{"compound": "W3MoSi8", "space_group": "No. 10", "system": "+3% biaxial strain in (010), no Poisson relaxation", "method": "GGA-PBEsol", "theoretical E_g [eV]": 0.00}
{"compound": "CdI2-type tin diselenide", "measured": "band gap = 1.21 eV (300 K, piezoreflectance)", "method": "HSE06@PBE", "theoretical E_g [eV]": 0.92}
{"compound": "half-Heusler MgCuSb", "space_group": "No. 216", "system": "biaxially strained by +0.75% in the (001) plane", "method": "AM05", "theoretical E_g [eV]": 0.00}
{"compound": "In4Ga2Sb3As3", "space_group": "No. 115", "system": "uniaxially strained by +3% along [110], zero transverse strain", "method": "DFT-LDA", "theoretical E_g [eV]": 0.00}
{"compound": "SiO2 (silica)", "space_group": "No. 180", "system": "biaxially strained by -2% in the (11-20) plane", "measured": "unstrained SiO2 (amorphous, fused silica): band gap = 9.0 eV (298 K)", "method": "HSE06@PBE", "theoretical E_g [eV]": 7.57}
{"compound": "GeSi3C4", "space_group": "No. 25", "system": "biaxially strained by -1% in the (001) plane", "method": "LAK", "theoretical E_g [eV]": 0.00}
{"compound": "wurtzite AlSb", "space_group": "P63mc", "measured": "AlSb (sphalerite, F-43m): band gap = 1.58 eV (300 K, indirect)", "method": "GW (G₀W₀@PBE)", "theoretical E_g [eV]": 1.47}
{"compound": "SrMgHfTiO6", "space_group": "No. 216", "system": "at the lattice parameters of BaMgHfTiO6", "method": "HSE", "theoretical E_g [eV]": 2.85}
{"compound": "GeSb2S4", "space_group": "No. 166", "system": "biaxially strained by -0.5% in the (0001) plane", "method": "r²SCAN", "theoretical E_g [eV]": 0.00}
{"compound": "GeSi9C2", "space_group": "No. 6", "method": "GGA-PBEsol", "theoretical E_g [eV]": 0.00}
{"compound": "Y3GaAl2N6", "space_group": "No. 156", "method": "GGA-PBEsol", "theoretical E_g [eV]": 1.41}
{"compound": "AlB2N3", "space_group": "No. 9", "method": "DFT-LDA", "theoretical E_g [eV]": 3.21}